First-principles data

- Nb₆CN₂ [P-3m1]: DFT-r2SCAN atomic volume 14 Å³/atom
- 2H-WSSe [P6₃mc]: MS2 calculated minimum vertical band gap 1.763 eV [experiment: WSSe (alloy, P63/mmc): optical gap = 1.77 eV (1 layer, micro-photoluminescence peak)]